HSE06@PBE predicts that tetragonal HfO2 (under 9 GPa) has a theoretical minimum direct band gap of 6.630 eV. Experiment gives HfO2 (phase not stated) at ambient pressure a smallest direct gap of 5.9 eV.
MACE-MPA-0 (machine-learned potential) predicts that Zr3N2O3 (space group Cmc2_1) (biaxially strained by +2.25% in the (001) plane) has an E(ε) − E(0) of 14.02 meV/atom and a mean in-plane stress (negative in compression) of 6.551 GPa.
PET-OMat-S+D3(BJ) (machine-learned potential) gives W3MoS4Se4 (space group Pmm2) (biaxially strained by +1% in the (010) plane) a V/N of 19.0 Å3/atom.
GGA-PBE predicts that the Y-Cd compound YCd3 (space group Fm-3m) has a V/N of 23.3 Å3/atom. Experimentally, YCd3 (Fm-3m) has a volume of 25.45 Å³/atom (diffraction).
PW91 predicts that Sn3PtS7Se (space group R3m) has a hole eff. mass (directional harmonic avg.) of 0.918 m0.
SevenNet-0 (machine-learned potential) gives CsKNO8Cl (space group I-4m2) an elastic stiffness coefficient c11 of 34.39 GPa, an elastic stiffness coefficient c12 of 16.62 GPa, an elastic stiffness coefficient c13 of 8.42 GPa, an elastic stiffness coefficient c33 of 19.59 GPa and an elastic stiffness coefficient c44 of -15.22 GPa.
r²SCAN gives IrPd7Ge2Si6 (space group Pm) an E_form of -0.52 eV/atom.
r2SCAN+D3(BJ) predicts that beta-MgCl2 (biaxially strained by +1.5% in the (0001) plane) has an electron band mass of 0.38 m0.
MACE-MPA-0 (machine-learned potential) predicts that the hafnium niobium oxide Hf3Nb2O10 (space group I4/mmm) has an elastic stiffness coefficient c44 of 50.05 GPa, a ν_VRH of 0.340, a longitudinal acoustic velocity (polycrystalline average) of 6.639 km/s, a transverse sound velocity vt of the polycrystalline aggregate of 3.271 km/s and a θD^el of 494.7 K.
PBE+D3(BJ) predicts that SnCdTe2 (space group R3m) (+3% shear strain between [1-100] and [11-20]) has an E(ε) − E(0) of 1.185 meV/atom and a stress in shear of 0.370 GPa.
GGA-PBEsol gives MgSiP2 (space group R-3m) a density of states N(E) averaged over approximately EF ± 0.2 eV of 0.371 states/eV per atom and a mean Fermi velocity ⟨vF⟩ of 5.819 10⁵ m/s.
GFN1-xTB (tight binding) gives WMoS2Se2 (space group Pm) (biaxially strained by +2% in the (001) plane) (remark: doubtful: it relaxed to a cell whose proportions differ from the given one's by over 8%) an E(ε) − E(0) of 8.464 meV/atom and a mean in-plane stress (negative in compression) of 3.586 GPa.
GGA-PBEsol gives the indium gallium aluminum oxide In2GaAlO6 (space group R3) (+1.5% uniaxial deformation along [11-20]) a theoretical minimum direct band gap of 2.078 eV.
RPBE gives NaTaO3 (space group R-3) an electron band mass of 2.21 m0.
PET-MAD-S 1.6 (machine-learned potential) gives the tantalum niobium phosphide TaNbP2 (space group Imm2) (biaxially strained by -2% in the (001) plane) an E(ε) − E(0) of 13.08 meV/atom and a mean in-plane stress (negative in compression) of -6.890 GPa.
rev-vdW-DF2 gives In2Al4N5Sb (space group P3m1) ((0001) in-plane biaxial strain of +2%, no out-of-plane cell relaxation) a theoretical band gap of 0.00 eV.